Crystal & Symmetry & Case & Functional & Calculated bandgap [eV] & experiment \\
\hline
Ca$_2$Bi$_2$O$_4$IBr & Pm & - & HSE & 4.05 & - \\
YTi$_2$Ir$_2$ & - & (100)-oriented film, ~8 Å thick, indexed on the ordered crystal's axes & GGA-PBEsol & 0.00 & - \\
LiAlSe2 & I-42d & (110) surface, 6.2 Å film & GGA-PBEsol & 2.33 & bulk LiAlSe2 (Pna21): band gap = 3.6 eV (powder, optical band gap) \\
Ba$_2$PtCu & R3m & - & r²SCAN & 0.00 & - \\
Cd$_2$SeTe & Cm & (010) slab, film 11.1 angstroms in thickness & HISS & 2.38 & - \\
Mg$_2$YPd$_4$Al & R-3m & (11-20) slab, film 9.0 angstroms in thickness & HSE & 0.00 & - \\
CaZnSbH & R3m & (11-20) slab, film 8.6 angstroms in thickness & HSE & 1.86 & - \\
ReSeTe & P-1 & 2D sheet, 1 monolayer & HSE06+D3 & 1.71 & - \\
Y$_5$Bi$_4$S & I4/m & (110) slab, film 6.8 angstroms in thickness & GGA-PBEsol & 0.00 & - \\
Au$_3$Ag$_3$In$_2$ & P3m1 & (11-20) slab, film 4.4 angstroms in thickness & HSE & 0.00 & - \\
β-Co & - & (111) slab, film 8.0 angstroms in thickness & GGA-PBEsol & 0.00 & bulk Co (A1, Fm-3m): band gap = 0 eV (metallic, no gap) \\
BaAu2SiSe4 & I222 & (001) surface, 4.1 Å film & HSE & 2.78 & - \\